KErO2 (R-3m): theory against experiment

Lattice constant a. Measurements give 3.43 Å. Calculations give 3.422 Å with PBEsol.

Lattice constant c. Measurements give 18.58 Å (α-NaFeO2 type, X-ray powder diffraction). Calculations give 18.38 Å with PBEsol.

Volume. In the lab it is 15.78 Å³/atom (diffraction). Calculations give 15.63 Å³/atom with HSE06, 16.03 Å³/atom with PET-OMat-S (machine-learned potential), 16.06 Å³/atom with SevenNet-l3i5 (machine-learned potential), 15.54 Å³/atom with r²SCAN and 15.53 Å³/atom with PBEsol.

Density. Measurements give 6.25 g/cm³ (α-NaFeO2 type, X-ray density). Calculations give 6.37 g/cm³ with r²SCAN, 6.371 g/cm³ with PBEsol and 6.33 g/cm³ with HSE06.